Formula	Symmetry	Case	measured	Functional	Volume [Å³ per atom]
TaNb3O8	Pmmm	+1% biaxial strain in the (001) plane	-	PBEsol	12
Ga₃Al₃N₃As₂P	P31m	biaxial ε_∥ = -3.6%, (0001) plane	-	r2SCAN	15
NaGe₂	P3̄m1	-	-	PBEsol	23
Ca3SbN	Pm-3m	-	volume = 22.87 Å³/atom (diffraction)	PBEsol	22